Calculated properties

Ba2Ag5LaSe5S (#8), +0.5% biaxial strain in the (010) plane by hybrid DFT (HSE06) => calculated minimum direct energy gap 2.091 eV
ZrAl (#63), on the lattice of ZrSi by hybrid DFT (HSE06) => frequency of the lowest Γ-point optical mode (negative values denote imaginary frequencies) 146.1 cm^-1
Co3Ag2Ru3 (#156), on the lattice of Co3Ag2Cu3 by DFT-LDA (remark: doubtful) => magnetization M 0.19 μB per atom
CdCN2 (#166), -0.8% biaxial strain in the (11-20) plane by SevenNet-l3i5+D3(BJ) (machine-learned potential) => E(ε) − E(0) 0.841 meV atom⁻¹, mean in-plane stress (negative in compression) -1.259 GPa
CdZn2SeTe2 (#119) by DFT (r2SCAN) => average volume per atom 28.6 Å3/atom
21R-SiC (#160), +3.6% uniaxial strain along [1-100] by PET-OMAD-S+D3(BJ) (machine-learned potential) => E(ε) − E(0) 17.84 meV atom⁻¹, uniaxial tensile stress (negative in compression) 15.51 GPa
HfTa2CN2 (#71) by optB88-vdW => ΔHf -1.22 eV atom⁻¹
ordered Mg0.2Zn0.8Te (#119) by hybrid DFT (HSE06) => average electron effective mass 0.13 m_0
ordered Sc0.5Ga0.25Al0.25N (#156) by PBEsol on HSE06 bands with spin–orbit coupling => electron mobility averaged over all directions at 300 K 489.7 cm2/V·s, μe in the basal plane at 300 K 623.7 cm2/V·s, μe,∥c (300 K) 221.8 cm2/V·s
ordered AlP0.25As0.75 (#115), +3% biaxial strain in the (001) plane by PBE0 => calculated bandgap energy 2.60 eV
ordered ZrZnAgIn0.5Al0.5 (#115) by r2SCAN+SOC => average volume per atom 18.0 Å3/atom
LaZrSi3 (#194), on the lattice of LaTaSi3 by DFT-LDA => D(E) averaged from about 0.2 eV below to about 0.2 eV above EF 0.258 states/eV per atom
Y3Zr2N4 (#164) by LAK => ΔHf -1.63 eV atom⁻¹
ordered Zn2Sn0.5Ge0.5O4 (#216) by PET-MAD-S 1.6 (machine-learned potential) => Hill-averaged shear modulus GH 57.88 GPa, E_VRH 156.2 GPa, elastic stiffness c11 222.6 GPa, elastic stiffness c12 148.1 GPa, elastic stiffness c44 77.85 GPa, Poisson's ratio (Voigt–Reuss–Hill average) 0.349
CaLaPdAg (#38) by DFT (PBEsol) => Poisson's ratio (Voigt–Reuss–Hill average) 0.341, aggregate compressional wave velocity VP 3.572 km/s, polycrystalline shear wave velocity 1.754 km/s, Debye temperature from elastic constants 200.5 K
CuO (#131) by DFT (r2SCAN) => ρ(300 K) 36.0 micro-ohm cm
SrMg2As2O8 (#148) by r2SCAN+D3(BJ) => average electron effective mass 0.43 m_0
BaZrPt (P4/nmm) by DFT (PBEsol) => ΔHf -0.66 eV atom⁻¹
PtZn3 (#139) by DFT (r2SCAN) => ρ(300 K) 10.0 micro-ohm cm
Y2Co3Ge (#166) by WC (remark: doubtful: it includes the strain energy of another functional's geometry) => ΔHf -0.37 eV atom⁻¹
CaTiF6 (#225) by vdW-DF-cx => calculated minimum direct energy gap 4.848 eV
Ru5Ge (P2/m), +2% uniaxial strain along [010], other dimensions held by hybrid DFT (HSE06) (remark: without LO-TO splitting) => ω_max(Γ) 267 cm^-1
ordered Cd0.75Zn0.25Te (#115) by HSE06@PBE => calculated bandgap energy 1.58 eV
KCuS (#187) by DFT-LDA => hole conductivity effective mass (directional harmonic mean) 0.386 m_0, Hill-averaged shear modulus GH 32.43 GPa, E_VRH 81.36 GPa, elastic stiffness c11 142.4 GPa, elastic stiffness c12 56.07 GPa
Mo4GaC2As (#187), on the lattice of V4GaC2As by DFT (PBEsol) => D(E) averaged from about 0.2 eV below to about 0.2 eV above EF 0.522 states/eV per atom
TaMo7 (I4/mmm) by hybrid DFT (HSE06) (remark: doubtful: the k-mesh, or the interpolation on it, may be too coarse) => D(E) averaged from about 0.2 eV below to about 0.2 eV above EF 0.463 states/eV per atom
MgRh5 (P-62m) by SevenNet-l3i5 (machine-learned potential) => elastic stiffness c44 40.14 GPa, Poisson's ratio (Voigt–Reuss–Hill average) 0.364, aggregate compressional wave velocity VP 5.149 km/s, polycrystalline shear wave velocity 2.383 km/s, Debye temperature from elastic constants 328.0 K
NaN3 (#140) by r2SCAN+D3(BJ) => hole conductivity effective mass (directional harmonic mean) 1.462 m_0
ordered GaP0.4As0.4Sb0.2 (#44) by DFT (r2SCAN) => average electron effective mass 0.09 m_0
Ba4BiAsO8 (#65) by DFT (r2SCAN) (remark: without LO-TO splitting) => ω_max(Γ) 667 cm^-1
D019 Fe3Ga (#194), -0.8% biaxial strain in the (10-10) plane by DFT (r2SCAN) => D(E) averaged from about 0.2 eV below to about 0.2 eV above EF 0.584 states/eV per atom, spin polarization near the Fermi level -31.49 %, largest on-site spin moment 2.639 μB, E(ε) − E(0) 1.162 meV atom⁻¹, mean in-plane stress (negative in compression) -1.723 GPa [experiment: unstrained Fe3Ga (Fm-3m): ordered moment 2.5 μB (for Fe)]
Zr5TiN6 (P-3m1) by DFT (r2SCAN) => lattice parameter along the a axis 3.208 Å, c-axis length 15.68 Å, mass density 6.989 g/cm3, average nearest-neighbor distance ⟨dNN⟩ 2.258 Å